First-principles data

rhombohedral Li3SbTe3S (space group R3m) by PBE -> calculated minimum direct energy gap 0.607 eV
ferroelectric orthorhombic zirconia by GW (G0W0 from PBE) -> calculated minimum direct energy gap 5.499 eV [experiment: ZrO2 (monoclinic, P21/c): smallest direct gap = 5.3 eV (electron energy loss spectroscopy)]